{"compound": "Cs2Au2Br5Cl", "space_group": "Fmm2, no. 42", "method": "PBE", "cell volume per atom [Å^3/atom]": 37}
{"compound": "MgB2Cl8", "space_group": "P-3m1, no. 164", "system": "constrained to the MgB2Br8 lattice", "method": "PBE0@PBE", "computed electronic band gap [eV]": 5.0}
{"compound": "NiAs-type PtPb", "method": "PBEsol", "cell volume per atom [Å^3/atom]": 22, "experiment": "volume 21.49 Å³/atom (diffraction)"}
{"compound": "HZO", "space_group": "P-4m2, no. 115", "system": "(001)-plane biaxial strain: -2%", "method": "RPBE", "computed electronic band gap [eV]": 4.5}
{"compound": "ZrMoTe4", "space_group": "P-6m2, no. 187", "system": "(0001)-plane biaxial strain: +3%", "method": "rev-vdW-DF2", "lattice parameter a [Å]": 3.824, "unit cell dimension c [Å]": 13.74, "mass per unit volume [g/cm3]": 6.659, "average distance from each atom to its closest neighbor [Å]": 2.851, "minimum first-shell distance around Mo [Å]": 2.799, "longest center-to-vertex distance in the Mo coordination polyhedron [Å]": 2.799}
{"compound": "Sn2S3Se", "space_group": "Cm, no. 8", "system": "(100)-plane biaxial strain: +0.75%", "method": "PBE+D3(BJ)", "remark": "doubtful", "mean high-frequency relative permittivity": 9.296, "direction-averaged n(0)": 3.049}
{"compound": "Ti2MoVSi4", "space_group": "Pmmm", "method": "PBEsol", "cell volume per atom [Å^3/atom]": 14}
{"compound": "pre-perovskite PTO", "method": "SevenNet-0 (machine-learned potential)", "cell volume per atom [Å^3/atom]": 15, "experiment": "volume 14.65 Å³/atom (293 K, diffraction)"}
{"compound": "Ge2PtS3Se3", "system": "sheet, constrained to the Sn2PtS3Se3 lattice", "method": "PBE", "average distance from each atom to its closest neighbor [Å]": 2.497, "vertical distance between the top and bottom atoms [Å]": 2.972, "⟨d_NN⟩ (Ge site, 6-fold coordination) [Å]": 2.575}
{"compound": "CoAu2Ag", "space_group": "Pmm2, no. 25", "system": "(001)-plane biaxial strain: +0.5%", "method": "PBE", "lattice parameter a [Å]": 2.797, "cell length b [Å]": 4.637, "unit cell dimension c [Å]": 5.088, "mass per unit volume [g/cm3]": 14.11, "average distance from each atom to its closest neighbor [Å]": 2.797, "minimum first-shell distance around Ag [Å]": 2.797}
{"compound": "WVO4", "space_group": "P21/c, no. 14", "system": "FM state", "method": "PBE+U", "DOS within ~0.4 eV of E_F [states/eV per atom]": 0.380, "spin polarization near the Fermi level [%]": -2.90, "largest single-site spin moment (m_max) [μB]": 1.899}
{"compound": "BaSrTi2O6", "space_group": "Pmm2", "system": "+0.75% uniaxial strain along [100]", "method": "PBEsol", "energy difference ΔE with respect to the unstrained lattice [meV/atom]": 0.494, "uniaxial tensile stress (negative in compression) [GPa]": 1.831}
{"compound": "CdHg2STe2", "space_group": "P3m1, no. 156", "method": "WC", "remark": "doubtful: it includes the strain energy of another functional's geometry", "formation enthalpy [eV atom⁻¹]": -0.2}
{"compound": "ZrPt2NiGe4", "space_group": "Pm, no. 6", "system": "+1% uniaxial strain parallel to [010]", "method": "PBE", "cell volume per atom [Å^3/atom]": 17}
{"compound": "Ag2SiF6", "space_group": "Fm-3m", "method": "GW (G0W0 from PBE)", "computed electronic band gap [eV]": 5.5}
{"compound": "B6N5P", "space_group": "P-62m, no. 189", "system": "4.5 GPa", "method": "HSE06@PBE", "computed electronic band gap [eV]": 1.3}
{"compound": "aluminium vanadate", "space_group": "I41/a, no. 88", "method": "PBEsol", "mass per unit volume [g/cm3]": 4.005, "average distance from each atom to its closest neighbor [Å]": 1.754, "lattice parameter a [Å]": 4.523, "unit cell dimension c [Å]": 11.51, "⟨d_NN⟩ (Al site, 8-fold coordination) [Å]": 2.203}
{"compound": "Zn2Ga2C3", "space_group": "R3m", "system": "on the lattice of Zn2Sn2C3", "method": "revTPSS", "DOS within ~0.2 eV of E_F [states/eV per atom]": 0.543}
{"compound": "HgZn5S6", "space_group": "P3m1, no. 156", "method": "HSE06+D3(BJ)", "computed electronic band gap [eV]": 2.1}
{"compound": "HgZnS2", "space_group": "Cm", "system": "+1.5% uniaxial strain along [010]", "method": "PBEsol", "cell volume per atom [Å^3/atom]": 22}
{"compound": "Pd2AuAg", "space_group": "C2/m, no. 12", "method": "vdW-DF-cx", "cell volume per atom [Å^3/atom]": 16}
{"compound": "Cd7ZnSe8", "space_group": "P3m1", "method": "HSE06@PBE", "computed electronic band gap [eV]": 1.4}
{"compound": "Zn3O2S", "space_group": "Imm2, no. 44", "system": "6 GPa", "method": "PBEsol", "electron effective mass [m_e]": 0.13}
{"compound": "YSiGeNbSe8", "space_group": "I-4m2, no. 119", "method": "PBE", "cell volume per atom [Å^3/atom]": 27}
{"compound": "Nb4VSe8", "space_group": "P63/mmc", "method": "r²SCAN+D3(BJ)", "DOS within ~0.4 eV of E_F [states/eV per atom]": 0.354, "spin polarization near the Fermi level [%]": 16.38, "largest single-site spin moment (m_max) [μB]": 1.904}
{"compound": "Fe2PtNi", "space_group": "Pmmm, no. 47", "method": "PBEsol", "DOS within ~0.2 eV of E_F [states/eV per atom]": 0.629, "mean carrier speed at the Fermi energy [10⁵ m/s]": 4.139, "spin polarization near the Fermi level [%]": -41.19, "largest single-site spin moment (m_max) [μB]": 2.667}
{"compound": "PdMg3", "space_group": "Pm-3m, no. 221", "method": "PBE", "cell volume per atom [Å^3/atom]": 19, "experiment": "PdMg3 (P63cm): volume 19.39 Å³/atom (293 K, diffraction)"}
{"compound": "Ca2MnZnO6", "space_group": "P4/mmm, no. 123", "method": "PET-OMat-S (machine-learned potential)", "remark": "without LO-TO splitting", "maximum zone-center phonon frequency (no LO-TO splitting) [cm⁻¹]": 692}
{"compound": "MgAg2GeTe4", "space_group": "I-4, no. 82", "system": "-2.4% biaxial (001) strain at constant perpendicular cell length", "method": "HSE06@PBE", "remark": "doubtful: the step to a band edge, which was taken from another method's bands, may not hold here", "computed electronic band gap [eV]": 1.0}
{"compound": "cubic antiperovskite Na3OCl", "method": "PBE", "mass per unit volume [g/cm3]": 2.141, "average distance from each atom to its closest neighbor [Å]": 2.456, "lattice parameter a [Å]": 4.537, "⟨d_NN⟩ (Cl site, 12-fold coordination) [Å]": 3.208, "experiment": "a = 4.496 Å (diffraction)"}
{"compound": "WN", "space_group": "F-43m", "method": "SCAN", "DOS within ~0.2 eV of E_F [states/eV per atom]": 0.891, "mean carrier speed at the Fermi energy [10⁵ m/s]": 4.823}
{"compound": "MgZnSe2", "space_group": "P3m1, no. 156", "method": "MACE-MPA-0 (machine-learned potential)", "remark": "without LO-TO splitting", "maximum zone-center phonon frequency (no LO-TO splitting) [cm⁻¹]": 306}